DFT results

## ordered HgSe0.8Te0.2 in I-4m2, no. 119
DFT (LDA) results
volume: 29.2 Å³ per atom

## O3-KCrS2
hybrid DFT (HSE06) results
net magnetic moment: 0.75 μB per atom

## Sn3S5Se in P3m1, no. 156, (0001) in-plane biaxial strain of -2.25%
DFT (LDA) results
calculated band gap: 0.52 eV

## Ga2AlAs2Sb in P3m1, +1.5% uniaxial strain along [11-20]
PBE0+D3(BJ)-ATM results
calculated band gap: 1.17 eV

## rhombohedral Bi in R-3m, no. 166, at 3 gigapascals
PW91 results
volume: 34.3 Å³ per atom
experiment: Bi (R-3m) at ambient pressure: volume = 35.38 Å³/atom (diffraction)

## InAl2As3 in P3m1, +2.4% uniaxial strain along [0001]
PBE0 results
calculated band gap: 2.08 eV

## GaNbS4 in P2/m, no. 10, -1.5% biaxial strain in (100), no Poisson relaxation
PET-OMAD-S+D3(BJ) (machine-learned potential) results
energy relative to the unstrained cell: 4.296 meV/atom
mean in-plane stress, positive in tension: -2.630 GPa

## NbP in Fm-3m, no. 225
DFT (r2SCAN) results
density of states within about 0.2 eV of the Fermi level: 0.669 states/eV per atom

## ordered Sc0.5In0.5N in P4/mmm, no. 123, uniaxial strain ∥ [001]: +3%
HSE03 results
calculated smallest direct gap: 1.804 eV

## B2Al2Sb3As in R3m
HSEsol results
calculated band gap: 0.00 eV

## Ru5Rh in P-3m1, no. 164
PET-OMat-S (machine-learned potential) results
volume: 13.8 Å³ per atom

## GeSiN2O in Cm
PET-MAD-S 1.6 (machine-learned potential) results
volume: 12.7 Å³ per atom

## Sr4FeWO8 in Cmmm, no. 65
PBE+U results
largest spin moment on one atom: 3.730 μB

## Ta3W3N4 in P4mm, no. 99, uniaxial strain ∥ [001]: +1.5%
DFT (r2SCAN) results
volume: 11.8 Å³ per atom

## rock-salt CdSe, Pmmn before relaxation
PBE+D3(BJ) results
remark: doubtful
density of states within about 0.4 eV of the Fermi level: 0.168 states/eV per atom

## ordered Ta0.25Nb0.75N in Imm2, no. 44, (001) in-plane biaxial strain of +2.4%
DFT (PBEsol) results
volume: 10.8 Å³ per atom

## SiO2 in Fd-3m, no. 227
mBJ results
calculated band gap: 8.92 eV
experiment: SiO2 (hexagonal, P3121): band gap = 8.9 eV (direct)

## Mn2FeTe3 in R32, no. 155, (0001) in-plane biaxial strain of -2.25%
DFT (r2SCAN) results
density of states within about 0.4 eV of the Fermi level: 0.661 states/eV per atom
spin polarisation near the Fermi level: -17.32 %
largest spin moment on one atom: 4.043 μB

## Nb in Fm-3m, no. 225
DFT (PBEsol) results
density of states within about 0.2 eV of the Fermi level: 1.470 states/eV per atom
mean Fermi velocity: 5.226 10⁵ m/s

## olivine-type BeAl2O4
r2SCAN+rVV10 results
remark: doubtful: it includes the strain energy of another functional's geometry
formation energy: -3.34 eV per atom
experiment: formation enthalpy = -2300.8 kJ/mol, or -3.4066 eV/atom (chrysoberyl, 298.15 K)

## Ga5InN6 in P3m1, no. 156
DFT (r2SCAN) results
remark: doubtful
mean electronic relative permittivity: 6.104
long-wavelength refractive index (mean over directions): 2.471

## CuAuTe2 in R-3m, no. 166
PET-OMat-S (machine-learned potential) results
volume: 22.5 Å³ per atom

## ordered Ge0.25Si0.75 in R3m, no. 160
DFT (PBE) results
volume: 21.2 Å³ per atom

## BaSrHf2O6 in Fm-3m
RPBE results
calculated smallest direct gap: 3.755 eV